Calculated properties

rock-salt ScS (Fm-3m)
functional: DFT-r2SCAN
mean atomic volume: 17.7 Å3/atom
experimental value: volume 17.23 Å³/atom (diffraction)

C15 W$_{2}$Zr
functional: PET-OMAD-S (machine-learned potential)
ΔE$_{f}$: -0.13 eV atom⁻¹

CdBeSSe (P3m1), -3.6% (0001) biaxial strain
functional: DFT-PBEsol
mean atomic volume: 19.5 Å3/atom

NaLiSe (F-43m)
functional: PET-OMat-S (machine-learned potential)
mean atomic volume: 22.8 Å3/atom